Computed values

Within PBEsol, alpha-quartz SiO2 (P3121) (+1% uniaxial strain along [0001]) (remark: without LO-TO splitting) is found to have a highest Γ-point phonon frequency of 1142 1/cm. Experiment gives unstrained SiO2 (P3221) a highest zone-centre phonon of 1157 cm⁻¹ (1.5 K, infrared reflectivity fit).

L12 Cu3Au was studied in PBE, where its density equals 11.96 g cm⁻³, its average nearest-neighbour interatomic distance equals 2.670 Å, its length of lattice vector a equals 3.776 Å and its average distance from the Au site to its 12 nearest neighbors equals 2.670 Å. In experiments on Cu3Au (Pm-3m), a = 3.743 Å (L1_2, 293 K).

ordered In0.75Ga0.25Se0.5S0.5 (R3m) (+1.6% (0001) biaxial strain) was studied in MACE-MPA-0+D3(BJ) (machine-learned potential), where its volume per atom equals 28 Å^3/atom.

Within PBEsol, ordered Cs0.5Li0.5Ta0.5Nb0.5O3 (R3m) is found to have an incompressibility of 112 GPa.

An ultrathin sheet of ordered HfSnTe0.5S1.5Se2 (-1% equibiaxial in-plane strain) was studied in PBE, where its average nearest-neighbour interatomic distance equals 2.594 Å, its height difference Δz between the highest and lowest atoms equals 3.408 Å, its d_min(Hf–first shell) equals 2.448 Å and its first-shell Hf bond distance (max.) equals 2.993 Å.

wurtzite-derived orthorhombic zinc tin nitride (Pna2_1) was studied in PBE, where its volume per atom equals 14 Å^3/atom.

MnFe2Ga intermetallic (I4/mmm) (+1.5% (001) biaxial strain) was studied in PBEsol, where its volume per atom equals 11 Å^3/atom.

A sheet of PbBr2 (+1.2% biaxial strain in its plane) was studied in PBEsol, where its strain energy per atom equals 0.785 meV per atom and its mean in-plane 2D stress (positive = tensile) equals 0.228 N/m.

Sn2CO2 (I-4m2) (under 1.5 GPa) was studied in PBE (remark: doubtful: the gap is so narrow that the bands may be crossed or inverted), where its computed smallest valence-to-conduction band gap at the same k-point equals 0.042 eV.

Within SevenNet-l3i5 (machine-learned potential), Pb2SnTiO6 (lead tin titanium oxide) (P4mm) is found to have an elastic stiffness c11 of 170.2 GPa, an elastic stiffness c12 of 86.88 GPa, an elastic stiffness c13 of 48.93 GPa, an elastic stiffness c33 of 49.01 GPa and an elastic stiffness c44 of -9.91 GPa.

Within PBE, VWO5 (Pmn21) (spins alternating (001) planes) is found to have a largest on-site spin moment of 0.526 μ_B and an energy relative to the ferromagnetically initialized configuration of 6.44 meV per V atom.

γ-silicon nitride (Fd-3m) was studied in PBE+D3, where its computed smallest valence-to-conduction band gap at the same k-point equals 3.374 eV. In experiments on Si3N4 (Fd-3m), the band gap is 4.8 eV (cubic spinel, powder, soft X-ray absorption and emission spectroscopy).